We ran B1WC on titanium ruthenium oxide (TiRuO3) in R-3 and found that its calculated smallest direct gap is 1.812 eV.

We ran r²SCAN+D3(BJ)-ATM on YScGe2O7 in C2 (-2.4% isotropic strain within the (001) plane) and found that its calculated smallest direct gap is 4.939 eV.

When Pb4Ge2SeTe5 in P3m1 (on the lattice of Pb4Sn2SeTe5) is calculated with HSE06, the calculated smallest direct gap is 1.147 eV.

We ran PBEsol0 on Ag2O3 in Fdd2 and found that its calculated smallest direct gap is 2.891 eV.

We ran MGGAC on Sn2PbSiO8 in C2/m and found that its calculated smallest direct gap is 1.421 eV.

We ran HSE06 on In3AlSb4 in I-42m and found that its calculated smallest direct gap is 0.768 eV.

We ran HSE06 on magnesium pyrovanadate in C2/m (-0.5% isotropic strain within the (100) plane) and found that its calculated smallest direct gap is 4.241 eV.

When Ca3Cd2Cu2As4 in P-3m1 is calculated with HSE06, the calculated smallest direct gap is 0.913 eV and the hole mass (harmonic mean over directions) is 0.135 m_e.

When Zn2TiPbO6 in R3 is calculated with PBE0+SOC, the calculated smallest direct gap is 4.264 eV, the shear modulus (Hill average) is 69.77 GPa, the Young's modulus (Hill average) is 185.7 GPa, the elastic constant C11 is 305.4 GPa, the elastic constant C12 is 156.8 GPa and the elastic constant C13 is 118.6 GPa.

We ran HISS on paratellurite (tellurium dioxide) (-3% biaxial strain parallel to (110), zero out-of-plane strain) and found that its calculated smallest direct gap is 4.763 eV. When unstrained TeO2 (alpha-TeO2 (paratellurite), P41212) is measured, the smallest direct gap is 3.79 eV (powder, diffuse reflectance spectroscopy).

When lithium thallium bromide (Li3Tl2Br5) in C2/m (+1% isotropic strain within the (001) plane) is calculated with DD-r²SCANH+SOC, the calculated smallest direct gap is 5.069 eV.

When Ba2Sr2P2O in I4/mmm (+1% isotropic strain within the (001) plane) is calculated with rSCAN, the calculated smallest direct gap is 0.898 eV.

We ran DD-RSH-CAM on lead aluminum tantalum oxide (Pb2AlTaO6) in Fm-3m and found that its calculated smallest direct gap is 4.164 eV.

We ran PBE0 on Cd2Pb3S2Te3 in R3m and found that its calculated smallest direct gap is 1.694 eV.

When thallium lanthanum fluoride (TlLaF4) in P4/mmm is calculated with r²SCAN, the calculated smallest direct gap is 4.646 eV.

When magnesium aluminum indium oxide (Mg2Al3InO8) in Cm is calculated with PBEsol, the calculated smallest direct gap is 3.335 eV.

When stannite copper cadmium tin selenide is calculated with HSE06, the calculated smallest direct gap is 0.633 eV. Experimentally, it has a band gap of 0.9 eV (stannite, 298 K).

We ran r²SCAN on CdZn3Te4 in R3m (+1.5% uniaxial strain along [11-20]) and found that its calculated smallest direct gap is 1.341 eV.

We ran HSE06 on CsVN2 in Fd-3m and found that its calculated smallest direct gap is 1.317 eV.

When barium metaniobate in C2/m is calculated with HISS+SOC, the calculated smallest direct gap is 6.036 eV, the hole mass (harmonic mean over directions) is 1.318 m_e, the shear modulus (Hill average) is 46.42 GPa, the Young's modulus (Hill average) is 120.0 GPa, the Poisson's ratio (Hill average) is 0.292 and the longitudinal speed of sound in a polycrystal is 5.628 km/s. Experiment gives BaNb2O6 (C2221) a band gap of 3.84 eV (powder, diffuse reflectance).

When HgZn3Se2Te2 in Cm is calculated with HSE06, the calculated smallest direct gap is 0.972 eV.

When Sr2AlNbO6 in Fm-3m (+2% biaxial strain in the (001) plane, other dimensions held) is calculated with r²SCAN, the calculated smallest direct gap is 3.332 eV.

We ran evGW@r²SCAN on ScAl5N6 in P-4m2 and found that its calculated smallest direct gap is 4.670 eV.

When cesium rubidium gold arsenide (CsRb2Au3As2) in R-3m is calculated with PBEsol, the calculated smallest direct gap is 1.216 eV.

When Os4Si3Ge in R3 is calculated with PBEsol, the calculated smallest direct gap is 0.519 eV.

We ran HSE06 on Ag3SbTe4 in I-42m (remark: doubtful) and found that its calculated smallest direct gap is 0.299 eV.

When zinc selenate in I41/a (at the lattice parameters of ZnMoO4) is calculated with SCAN, the calculated smallest direct gap is 2.191 eV.

We ran M06-SX on silver thallium telluride (AgTlTe) in P4/nmm and found that its calculated smallest direct gap is 1.610 eV.

We ran LDA on Rb2PdH6 in Fm-3m and found that its calculated smallest direct gap is 3.168 eV.

We ran HSE06 on Sr2AlAsO6 in Fm-3m and found that its calculated smallest direct gap is 3.444 eV, its shear modulus (Hill average) is 131.9 GPa, its Young's modulus (Hill average) is 320.7 GPa, its Poisson's ratio (Hill average) is 0.216, its longitudinal speed of sound in a polycrystal is 7.913 km/s and its transverse speed of sound in a polycrystal is 4.764 km/s.

When CsMg4P2As in P4/mmm is calculated with r²SCANh, the calculated smallest direct gap is 2.289 eV.

When Al2S2Se in Imm2 (at the lattice parameters of Ga2S2Se) is calculated with r²SCANh, the calculated smallest direct gap is 2.233 eV.